First-principles data

- rhombohedral NaSr2O6I (R-3): PBEsol+D3(BJ) (remark: without LO-TO splitting) highest optical phonon frequency at Γ 730 cm-1; vs measured: NaSr2O6I (P21/c): highest zone-centre phonon 722 cm⁻¹ (powder, Raman)
- orthorhombic Hf3TiIn (Imm2), +3% [100] uniaxial strain: MACE-MPA-0 (machine-learned potential) (remark: without LO-TO splitting) highest optical phonon frequency at Γ 167 cm-1